Computed values

Compound & Space group & lab value & Method & Result \\
\hline
K2Mn(SO4)2·2H2O & P-1 & - & PBE & unit cell dimension a 6.665 Å; b lattice parameter 7.578 Å; lattice parameter c 10.850 Å; angle between the b and c axes 72.46 degrees; unit-cell angle β 73.68 degrees; unit cell angle ∠(a, b) 68.87 degrees \\
C14 ScMn2 & - & - & LAK & formation energy -0.11 eV/atom \\
Ba3GeS5 & Pnma & - & RPBE & formation energy -1.55 eV/atom \\
A15 Nb3Sn & Pm-3n & volume 18.33 Å³/atom (diffraction) & HSE06 & volume 18.4 Å³ per atom \\